According to r2SCAN, PaHfC2 (R-3m) has an E<sub>form</sub> of -0.79 eV/atom.

According to r2SCAN, Ni<sub>3</sub>Al<sub>3</sub>Si<sub>4</sub> (Im-3m) has an E<sub>form</sub> of -0.34 eV/atom.

At the r2SCAN level, Ni<sub>3</sub>Pt (P2/m) shows an E<sub>form</sub> of -0.04 eV/atom.

At the PBEsol level, cubic antiperovskite Ni<sub>3</sub>ZnN shows an E<sub>form</sub> of -0.21 eV/atom.

At the r²SCAN+rVV10 level, Rb<sub>2</sub>MgSnSe<sub>2</sub>S<sub>2</sub> (P-42<sub>1</sub>m) shows an E<sub>form</sub> of -1.21 eV/atom.

At the r2SCAN level, La<sub>3</sub>GaHf<sub>5</sub>Se<sub>3</sub>S<sub>10</sub> (C2/m) shows an E<sub>form</sub> of -1.89 eV/atom.

According to rev-vdW-DF2, ScTe<sub>2</sub> (P-3m1) has an E<sub>form</sub> of -0.92 eV/atom.

When BaI2 (Pnma) is measured, the formation enthalpy is -602 kJ/mol (298 K). At the HSE06 level, BaI<sub>2</sub> (barium iodide) (P4<sub>2</sub>/mnm) shows an E<sub>form</sub> of -1.99 eV/atom.

According to r²SCAN+rVV10, Hg3W8Se16 (P-3m1) has an E<sub>form</sub> of -0.52 eV/atom.

At the HSE06+D3 level, Cd<sub>2</sub>GeS<sub>4</sub> (I-42m) shows an E<sub>form</sub> of -0.60 eV/atom.

At the r²SCAN+D4 level, Mo<sub>3</sub>S<sub>7</sub>Br<sub>4</sub> (C2/m) shows an E<sub>form</sub> of -0.69 eV/atom.

According to r2SCAN, Sr<sub>2</sub>GaTaO<sub>6</sub> (strontium gallium tantalate) (I4/m) has an E<sub>form</sub> of -3.05 eV/atom.

At the r2SCAN level, Zr<sub>2</sub>ZnC (P6<sub>3</sub>/mmc) shows an E<sub>form</sub> of -0.58 eV/atom.

At the r²SCANh level, PbCu<sub>15</sub>Zn<sub>8</sub>GaSn<sub>7</sub>S<sub>32</sub> (P1) shows an E<sub>form</sub> of -0.61 eV/atom.

At the r2SCAN level, Pm<sub>2</sub>Ti<sub>2</sub>O<sub>7</sub> (Fd-3m) shows an E<sub>form</sub> of -3.58 eV/atom.

At the r2SCAN level, SrPb<sub>2</sub>NdGaTi<sub>3</sub>O<sub>12</sub> (P2<sub>1</sub>) shows an E<sub>form</sub> of -2.86 eV/atom.

According to r²SCAN+rVV10, Nb2WO8 (P21/m) has an E<sub>form</sub> of -2.69 eV/atom.

At the r²SCAN+rVV10 level, Sr<sub>3</sub>WN<sub>4</sub> (Pmn2<sub>1</sub>) shows an E<sub>form</sub> of -1.17 eV/atom.

At the r2SCAN level, ZnBeTe2 (Cmmm) shows an E<sub>form</sub> of -0.44 eV/atom.

At the r2SCAN level, SrLaCu2Ge2N2 (P4mm) shows an E<sub>form</sub> of -0.71 eV/atom.

At the HSEsol level, PbCu<sub>16</sub>Be<sub>7</sub>Ge<sub>8</sub>Te<sub>32</sub> (P1) shows an E<sub>form</sub> of -0.24 eV/atom.

As measured, CuTe (Pmmn) has a formation enthalpy of -23.19 kJ/mol (powder, 298 K, high-speed emf). According to r²SCAN+rVV10, CuTe (P-3m1) has an E<sub>form</sub> of 0.03 eV/atom.

At the r2SCAN level, Hf<sub>8</sub>C<sub>2</sub>O (C2/m) shows an E<sub>form</sub> of -0.88 eV/atom.

According to r2SCAN, MgGa<sub>3</sub>Ru<sub>4</sub>(BO<sub>3</sub>)<sub>8</sub> (R-3) has an E<sub>form</sub> of -2.09 eV/atom.

At the r²SCAN+rVV10 level, Cd<sub>14</sub>SnTe<sub>16</sub> (Cm) shows an E<sub>form</sub> of -0.46 eV/atom.

At the r²SCAN+rVV10 level, PdPtS<sub>2</sub> (P4<sub>2</sub>/m) shows an E<sub>form</sub> of -0.49 eV/atom.

At the PBEsol level, Ba<sub>2</sub>MgPt<sub>2</sub>Cu (P-4m2) shows an E<sub>form</sub> of -0.50 eV/atom.

According to r2SCAN, NaLi<sub>2</sub>Hg<sub>2</sub>Zn<sub>7</sub>In<sub>3</sub>S<sub>15</sub> (Cm) has an E<sub>form</sub> of -0.91 eV/atom.

According to r2SCAN, MoOsB4 (Pmm2) has an E<sub>form</sub> of -0.32 eV/atom.

At the r²SCAN+rVV10 level, GdBi<sub>17</sub>Sb<sub>6</sub>Se<sub>36</sub> (Pm) shows an E<sub>form</sub> of -0.45 eV/atom.

At the r2SCAN level, Ta<sub>2</sub>Nb<sub>2</sub>C<sub>3</sub>Sb<sub>2</sub> (P-3m1) shows an E<sub>form</sub> of -0.51 eV/atom.

At the r2SCAN level, Ta<sub>2</sub>MnCo<sub>3</sub> (P6<sub>3</sub>/mmc) shows an E<sub>form</sub> of -0.13 eV/atom.